crystal; symmetry; system; functional; remark; result; measured
Mo0.238Cr0.762Si2; No. 180; statistically disordered mixed crystal; HSE06; -; "computed least direct gap 1.49 eV; computed gap bowing -0.09 eV"; -
La4Ga2O9 cuspidine; -; -; r2SCAN; -; computed least direct gap 4.34 eV; -
monoclinic As2Se3; -; -; r2SCAN+rVV10; -; computed least direct gap 1.75 eV; As2Se3 (phase not stated): smallest direct gap 2.2 eV (single crystal, optical absorption and photoconduction)
dolomite-type MgSn(BO3)2; -; -; r2SCAN; -; "computed least direct gap 4.77 eV; computed band gap with spin-orbit coupling 4.68 eV"; -
Ba3In2F12; No. 127; -; r2SCAN; -; computed least direct gap 5.66 eV; -
Ba2LaBiO6; No. 12; -; r2SCAN; -; "computed least direct gap 2.71 eV; computed band gap with spin-orbit coupling 2.59 eV"; optical gap 1.77 eV (monoclinic double perovskite, powder, diffuse reflectance)
CeNdO2Br2; No. 99; -; r2SCAN+rVV10; 4f levels left out; computed least direct gap 0.60 eV; -
La3FeInS7; No. 173; -; r2SCAN; -; computed least direct gap 0.96 eV; -
RuSiGe (Ge content 89.1%); No. 198; statistically disordered mixed crystal; HSE06; -; "computed least direct gap 0.74 eV; computed gap bowing 0.15 eV"; -
PdGeTe3; No. 12; -; r2SCAN+rVV10; -; "computed least direct gap 0.30 eV; computed band gap with spin-orbit coupling 0.32 eV"; -
BiZrO4; No. 2; -; r2SCAN; -; "computed least direct gap 1.47 eV; computed band gap with spin-orbit coupling 1.47 eV"; -
AgMg2AlTe4; I-42m; -; r2SCAN+rVV10; -; "computed least direct gap 2.31 eV; computed band gap with spin-orbit coupling 2.12 eV"; -
CrO2F2; No. 14; -; r2SCAN+rVV10; -; computed least direct gap 2.87 eV; -
GdYCBr2; No. 156; -; r2SCAN+rVV10; -; computed least direct gap 0.90 eV; -
CrF3; R-3c; -; r2SCAN+U; -; computed least direct gap 3.56 eV; -
chalcopyrite AgGaS2; I-42d; -; r2SCAN; -; computed least direct gap 1.57 eV; band gap 2.7 eV (77 K, photoluminescence excitation)
AgIn3P2Se2; P-4m2; -; r2SCAN+rVV10; -; computed least direct gap 0.44 eV; -
RhSeI; No. 11; -; r2SCAN+rVV10; -; "computed least direct gap 1.00 eV; computed band gap with spin-orbit coupling 0.82 eV"; -
La2O2Se; No. 164; -; r2SCAN; -; computed least direct gap 2.90 eV; -
IrSiTe; No. 14; -; r2SCAN; -; "computed least direct gap 1.37 eV; computed band gap with spin-orbit coupling 1.12 eV"; -
KMoCl5; No. 15; -; r2SCAN+U+rVV10; -; computed least direct gap 1.28 eV; -
Sr2Si5N8; No. 31; -; r2SCAN; -; computed least direct gap 3.76 eV; optical gap 4.68 eV (at an unstated temperature, by diffuse reflection, on a powder)
Sn5O2(PO4)2; P-1; -; r2SCAN; -; "computed least direct gap 3.03 eV; computed band gap with spin-orbit coupling 3.01 eV"; -
perovskite YRuO3; -; -; r2SCAN; -; computed least direct gap 0.34 eV; band gap 0.07 eV (temperature dependence of resistivity)